| Formula | Symmetry | System | Method | Remark | Result | expt. |
|---|---|---|---|---|---|---|
| C12A7 (Ca₁₂Al₁₄O₃₃) | I4̄ | - | DFT (PBEsol) | - | enthalpy of formation -3.08 eV/atom | Ca12Al14O33 (I-43d): formation enthalpy = -19374 kJ/mol (298 K) |
| EuCdGeSe₄ | Ama2 | - | DFT (r2SCAN) | - | enthalpy of formation -1.04 eV/atom | - |
| zinc-blende gallium arsenide | - | structure from r2SCAN relaxation | B3LYP | - | calculated direct gap Eg^dir 1.44 eV | band gap = 1.42 eV (298 K, direct) |
| niobium tin carbide MAX phase | P6₃/mmc | - | r2SCANh | - | isotropic shear modulus 91.9 GPa; orientation-averaged Young's modulus 235 GPa; Poisson's ratio of a randomly oriented polycrystal 0.282; elastic constant C11 276 GPa; elastic constant C12 106 GPa; elastic constant C13 143 GPa | Young's modulus = 216 GPa |
| pyrite-type platinum diantimonide | - | - | r2SCAN-L | - | enthalpy of formation -0.45 eV/atom | formation enthalpy = -161 kJ/mol (at 298 K, by direct synthesis calorimetry) |
| Ruddlesden-Popper Ba₃Zr₂S₇ | P4₂/mnm | - | BEEF-vdW | - | enthalpy of formation -1.97 eV/atom | - |
| half-Heusler GdPdBi | - | - | rev-vdW-DF2 | - | bulk modulus B 80 GPa | - |
| FeCr2O4 | Fd-3m | - | RPBE | - | net magnetic moment μ 0.29 μB per atom | saturation moment per atom = 0.11 μB (spinel) |
| La5Ge3 | P63/mcm | - | revPBE+D3 | - | μ_spin(La) 0.00 μB | - |
| UB4 | P4/mbm | - | AM05 | - | average volume per atom 9.5 A^3/atom | volume = 9.97 Å³/atom (diffraction) |
| body-centered cubic silver phosphate | - | - | HSE06+D3 | - | average volume per atom 13.4 A^3/atom | volume = 13.68 Å³/atom (diffraction) |
| antiferroelectric orthorhombic sodium niobate | Pbcm | - | vdW-DF2 | - | cell length a 5.607 Å; cell parameter along the b axis 5.702 Å; cell length c 15.725 Å | a = 5.503, b = 5.568, c = 15.516 Å (diffraction, on the paper's own axes) |
| B1 potassium bromide | - | - | r2SCAN+D4 | - | zone-centre transverse optical phonon frequency 119 cm⁻¹ | zone-centre TO phonon = 118 cm⁻¹ (infrared absorption maximum) |
| MnBr2 | P-3m1 | - | HSEsol | - | average volume per atom 27.9 A^3/atom | - |
| monoclinic TaNi₃ | - | - | r2SCAN+D3 | - | enthalpy of formation -0.35 eV/atom | - |
| triclinic copper tungstate | - | - | revPBE, Reuss's bound, as under hydrostatic pressure | it relaxed far from the starting structure | bulk modulus B 11 GPa | bulk modulus = 139 GPa |
| diamond-cubic Ge | Fd-3m | - | MS2 | - | cell length a 5.638 Å | a = 5.66 Å |
| coulsonite (FeV₂O₄) | - | - | optB88-vdW | - | average volume per atom 10.5 A^3/atom | volume = 10.79 Å³/atom (diffraction) |
| wulfenite (lead molybdate) | I4₁/a | structure from r2SCAN relaxation | B3LYP | - | calculated direct gap Eg^dir 4.29 eV | - |
| Ba₂Cu₃O₄Cl₂ | I4/mmm | - | B3LYP | - | calculated energy gap 1.92 eV | - |
| sillenite bismuth silicon oxide | - | - | revPBE+D3 | - | enthalpy of formation -1.37 eV/atom | - |
| fangite (Tl₃AsS₄) | - | - | optB86b-vdW | - | average volume per atom 27.4 A^3/atom | volume = 27.39 Å³/atom (diffraction) |
| β-lead dioxide | - | - | revPBE+D3 | - | cell length a 5.031 Å; cell length c 3.444 Å | a = 4.946, c = 3.379 Å (rutile) |
| eulytite-type bismuth germanate | - | - | revPBE | - | average volume per atom 16.8 A^3/atom | volume = 15.34 Å³/atom (diffraction) |
| double perovskite strontium yttrium tantalate | - | - | r2SCAN+D4 | - | cell length a 5.797 Å; cell parameter along the b axis 5.873 Å; cell length c 10.052 Å; unit cell parameter beta 125.03 degrees | - |
| zinc-blende ZnSe | F-43m | - | revTPSS | - | enthalpy of formation -0.62 eV/atom | formation enthalpy = -163 kJ/mol (298 K) |
| demicheleite-(I) (bismuth sulfoiodide) | - | - | DFT (PBEsol) | - | cell length a 8.460 Å; cell parameter along the b axis 4.127 Å; cell length c 10.288 Å | a = 8.513, b = 4.176, c = 10.262 Å (powder X-ray diffraction, on the paper's own axes) |
| alpha-strontium | - | - | DFT-LDA | - | net magnetic moment μ 0.00 μB per atom | - |
| CsCl-type ScPt | - | - | revPBE+D3 | - | enthalpy of formation -1.24 eV/atom | formation enthalpy = -209.6 kJ/mol |
| Heusler Cu₂NiSn | - | - | rVV10 | - | cell length a 6.113 Å | a = 5.984 Å (D0_3) |
| Tl2TeBr6 | P4/mnc | on the r2SCAN+rVV10 structure | CAM-B3LYP | - | calculated energy gap 5.00 eV | optical gap = 2.06 eV (optical) |
| Heusler Ni₂NbSn | - | - | BLYP | - | cell length a 6.298 Å | a = 6.16 Å (experimental value quoted from Boff 1996) |